Calculated properties

GGA-PBE run on MoW₅ [Cmmm], (010) face, 20.2 Å thick layer finished: average nearest-neighbor distance ⟨d_NN⟩ = 2.725 angstrom, z_max − z_min of the slab's atomic positions = 17.88 angstrom, smallest interatomic separation = 2.682 angstrom
GGA-PBEsol run on ordered Ga₀.₄Al₀.₆P₀.₈As₀.₂ [R3m], (112̄0) face, 7.8 Å thick layer finished: average nearest-neighbor distance ⟨d_NN⟩ = 2.344 angstrom, z_max − z_min of the slab's atomic positions = 6.595 angstrom, smallest interatomic separation = 2.318 angstrom
GGA-PBEsol run on ordered W₀.₅Mo₀.₅Si₂ [C2/m], (100) face, 3.9 Å thick layer finished: surface energy γ = 2.64 J m-2
optB88-vdW run on ordered In₀.₅Ga₀.₅P₀.₂₅Sb₀.₇₅ [R3m], Pb_{Ga} center (next to 3 P and 1 Sb), 25% Pb doping finished: DOS near E_F (about ±0.4 eV) = 0.178 states/eV per atom
GGA-PBEsol run on monoclinic K₂SnBr₆, Se_{Br} center (site 3 of 3), 8.33% Se doping (remark: doubtful: the cells may differ in a second way, such as a distortion that only some of them made, so their differences needn't come from the stated change) finished: a-axis length = 7.008 angstrom, b-axis length = 7.138 angstrom, cell length c = 13.40 angstrom, mean nearest-neighbor distance d_NN of the dopant site = 2.582 angstrom, lattice volume change on a per-atom basis = -2.282 %
LAK run on Cs₂GeCl₆ [Fm3̄m], (111) face, 11.4 Å thick layer finished: E_vac − E_VBM = 6.97 eV
MS2 run on TaS₂ [R3̄m], nanosheet, 2 layers thick finished: work function φ = 5.20 eV [experimental value: TaS2 (P63/mmc): work function 5.6 eV]
LDA run on InAl3AsSb3 [R3m], Se substituting for Sb (next to 1 Al and 3 In), 16.7% Se finished: theoretical ε(lowest unoccupied) − ε(highest occupied) = 0.000 eV
GGA-PBEsol run on HfPtGe₂ [Pmn2₁], (100) face, 7.7 Å thick layer finished: DOS near E_F (about ±0.2 eV) = 0.672 states/eV per atom
PET-OMat-S (machine-learned potential) run on Ta₈NbWC₁₀ [P2/m] finished: mean atomic volume = 11.2 Å³ per atom
RPBE run on Fe₅Co₂Ni₃ [P2/m], Pt_{Fe} center (site 2 of 3), 20% Pt doping finished: DOS near E_F (about ±0.4 eV) = 0.932 states/eV per atom, near-E_F spin polarization = -47.47 %, total magnetic moment per cell = 15.86 μB, maximum atom-resolved spin moment = 2.735 μB
MACE-MPA-0+D3(BJ) (machine-learned potential) run on TiSiC2 [P3m1], (11-20) surface, 8.1 Å film finished: surface energy γ = 2.40 J m-2
GGA-PBEsol run on InAl₅N₆ [P3m1], Mg_{Al} center (site 3 of 5), 1 in every 20 substituted (remark: doubtful) finished: substitution energy = 3.08 eV
RPBE run on ordered Cd₀.₅Hg₀.₂₅Zn₀.₂₅S [Amm2] (remark: doubtful: it includes the strain energy of another functional's geometry) finished: E_mix (ref. Cd₃ZnS₄ and Hg₃ZnS₄, both Amm2) = 1.540 meV/atom
HSE06@PBE run on Ge2SiC3 [Cm] finished: theoretical largest E_g near the Fermi energy = 0.876 eV, theoretical ε(lowest unoccupied) − ε(highest occupied) = 0.876 eV
MACE-MPA-0+D3(BJ) (machine-learned potential) run on wurtzite AlAs [P63mc], (11-20) surface, 8.0 Å film finished: surface energy γ = 0.82 J m-2
GGA-PBE run on ordered SnS₁.₂₅Te₀.₂₅Se₀.₅ [Cm] finished: E_form = -0.32 eV per atom
LDA run on Na₂SrCdSb₂ [Pmc2₁], V_{Sb} (q = 0) center (next to 2 Cd, 6 Na and 1 Sr), 24-atom cell, chemical potentials of the pure elements (remark: doubtful: it includes the strain energy of another functional's geometry) finished: E_form = 2.34 eV
r²SCAN run on TaWC₂ [Pmm2], W_{Ta} (q = 0) center, periodic cell with 32 atoms finished: DOS near E_F (about ±0.4 eV) = 0.523 states/eV per atom
GGA-PBEsol run on InGa₂As₃ [Cm] finished: mean atomic volume = 24.4 Å³ per atom
RPBE run on Na₃Li₃ZnGa₂ [Cm] finished: DOS near E_F (about ±0.4 eV) = 0.413 states/eV per atom
LDA run on PbSnO₂ [P4mm], nanosheet, 2 layers thick (remark: doubtful) finished: E_vac − E_VBM = 5.66 eV
LDA run on ordered Mg₀.₅Zn₀.₅O [Cm], V_{O} (q = 0) center (site 8 of 8), 32-atom cell, chemical potentials of the pure elements (remark: doubtful: it includes the strain energy of another functional's geometry) finished: E_form = 4.86 eV
GGA-PBE run on PbSbO₂Br [I4mm], V_{Sb} (q = 0) center, periodic cell with 25 atoms finished: average outward displacement of the defect's nearest neighbors = 0.436 angstrom, max. displacement of host atoms = 0.445 angstrom
LDA run on MnSSe [P2/m], nanosheet, 1L finished: work function φ = 5.60 eV
GGA-PBEsol run on Ti₂NbN₃ [I4/mmm], Sn_{Nb} center, 1 in every 5 substituted finished: substitution energy = 5.22 eV
PET-OMAD-S (machine-learned potential) run on PbCaH₄ [Pmn2₁] finished: mean atomic volume = 12.4 Å³ per atom
r²SCAN+rVV10 run on NbMoN₂ [P6̄m2], V_{Mo} (q = 0) center, periodic cell with 36 atoms finished: DOS near E_F (about ±0.4 eV) = 0.193 states/eV per atom
PW91 run on TiAl2 [Cmmm] (remark: doubtful: it includes the strain energy of another functional's geometry) finished: E_form = -0.43 eV per atom
LDA run on ordered In₀.₅Ga₀.₅S₀.₅Se₀.₅, As_{Se} center in a sheet, 1 in every 9 substituted (remark: doubtful) finished: work function φ = 5.48 eV
GGA-PBEsol run on Sc2InN3, (001) film, about 10 Å thick ({110} on the underlying cubic axes), with Al for the outermost Sc (remark: doubtful: the gap is so narrow that the bands may be crossed or inverted) finished: theoretical band gap = 0.04 eV
GGA-PBE run on HfSnS₂Se₂ [P3m1], V_{S} (q = 0) center (next to 3 Hf), 24-atom cell, chemical potentials of the pure elements (remark: doubtful: it includes the strain energy of another functional's geometry) finished: E_form = 4.09 eV